Simulation summary

According to GGA-PBEsol, rhombohedral ordered PbS$_{0.5}$Te$_{0.5}$ (R$\bar{3}$m) (R-3m order with 38% unlike pairs) has an atomic volume of 29 Å^3/atom. At the DFT-LDA level, tetragonal Ti$_{3}$NbRu$_{3}$Co (P4mm) (remark: doubtful) shows an atomic volume of 14 Å^3/atom. According to SevenNet-l3i5 (machine-learned potential), tetragonal Rb$_{2}$ZnSnTe$_{4}$ (I$\bar{4}$2m) (-1% uniaxial strain along [001]) has an atomic volume of 37 Å^3/atom. According to PET-OMat-S (machine-learned potential), Nb$_{6}$Co$_{7}$ mu phase (at 15 GPa) has an atomic volume of 13 Å^3/atom. Experiment gives unstrained CaGe2O5 (P-1) a volume of 11.35 Å³/atom (diffraction). At the rigid-ion Morse (force field) level, CaGe2O5 (P-1) (+3% biaxial strain in the (010) plane) shows an atomic volume of 12 Å^3/atom. According to r²SCAN, trigonal RuRh$_{4}$Ni$_{5}$ (P3m1) (remark: doubtful) has an atomic volume of 12 Å^3/atom. According to PET-OMat-S (machine-learned potential), rhombohedral Ag$_{2}$Fe$_{3}$Ge (R$\bar{3}$m) (remark: not the ground state) has an atomic volume of 15 Å^3/atom. According to GGA-PBEsol, tetragonal BaSrLi$_{2}$S$_{2}$F$_{2}$ (P4mm) has an atomic volume of 18 Å^3/atom. At the GGA-PBEsol level, tetragonal MnNi$_{3}$Pd (I4mm) shows an atomic volume of 12 Å^3/atom. At the r²SCAN level, trigonal HfV$_{2}$SiC$_{4}$ (P3m1) (at 8 GPa) shows an atomic volume of 12 Å^3/atom. According to PET-OMat-S (machine-learned potential), tetragonal Mn$_{2}$Mo$_{3}$Pt$_{2}$Ni$_{3}$ (P4/mmm) has an atomic volume of 14 Å^3/atom. At the MACE-MPA-0 (machine-learned potential) level, Mg2HgCdTe4 (P3m1) shows an atomic volume of 36 Å^3/atom. In the lab, SiSe2 (Ibam) at ambient pressure shows a volume of 28.28 Å³/atom (diffraction). At the HSE06+D3 level, orthorhombic SiSe$_{2}$ (Ibam) (at 4 GPa) shows an atomic volume of 24 Å^3/atom. According to r²SCAN, cubic LaCu$_{7}$O$_{12}$ (Im$\bar{3}$) has an atomic volume of 10 Å^3/atom. At the rev-vdW-DF2 level, rhombohedral Cu$_{2}$TeBr$_{6}$ (R$\bar{3}$) shows an atomic volume of 28 Å^3/atom. According to GGA-PBEsol, rhombohedral CaYSe$_{2}$ (R$\bar{3}$m) (+3% biaxial strain in the (0001) plane) has an atomic volume of 25 Å^3/atom. According to r2SCAN50+SOC, monoclinic KLiCdSe$_{2}$ (C2/m) has an atomic volume of 28 Å^3/atom. According to GGA-PBEsol, monoclinic Ni$_{2}$Cu$_{4}$Al$_{7}$Sn (Pm) has an atomic volume of 14 Å^3/atom. According to PET-OMat-S (machine-learned potential), monoclinic TiNi$_{5}$ (C2/m) has an atomic volume of 11 Å^3/atom. At the HSE level, orthorhombic Ag$_{7}$In (Fmmm) shows an atomic volume of 18 Å^3/atom. According to HSE06+D3, rhombohedral TiSn$_{2}$S$_{3}$Se$_{3}$ (R3) (+2% uniaxial strain along [11-20]) has an atomic volume of 24 Å^3/atom. According to MEAM (force field), orthorhombic MnFe$_{3}$Ni$_{8}$ (Fmmm) has an atomic volume of 11 Å^3/atom. When Ba3MgTa2O9 (P-3m1) at ambient pressure is measured, the volume is 13.65 Å³/atom (diffraction). At the GGA-PBEsol level, 1:2 ordered perovskite Ba$_{3}$MgTa$_{2}$O$_{9}$ (at 3 GPa) shows an atomic volume of 13 Å^3/atom. According to r2SCAN+rVV10, SnBr2 (P42/mnm) has an atomic volume of 36 Å^3/atom. At the HSE level, half-Heusler TiPtGe (F-43m) (+1.5% uniaxial strain along [110]) shows an atomic volume of 17 Å^3/atom. According to PET-OMat-S (machine-learned potential), hexagonal SrGa$_{2}$As$_{2}$ (P6$_{3}$/mmc) has an atomic volume of 25 Å^3/atom. According to r²SCAN, orthorhombic Sr$_{2}$Fe$_{3}$O$_{5}$ (Cmmm) (no spin) has an atomic volume of 13 Å^3/atom. At the GGA-PBEsol level, rhombohedral Al$_{13}$C$_{2}$ (R$\bar{3}$m) shows an atomic volume of 21 Å^3/atom. In the lab, C3H4I2O2 (P21/c) shows a volume of 16.35 Å³/atom (130 K, diffraction). According to r2SCAN+D3(BJ)-ATM, C3H4I2O2 (P21/c) has an atomic volume of 16 Å^3/atom. At the PET-OMat-S+D3(BJ) (machine-learned potential) level, trigonal ZrSn$_{4}$S$_{4}$Se$_{6}$ (P3m1) shows an atomic volume of 24 Å^3/atom. At the HISS level, Ru7Co (Fm-3m) shows an atomic volume of 13 Å^3/atom. According to HSE, Nb8Ni3Pt (C2/m) has an atomic volume of 16 Å^3/atom.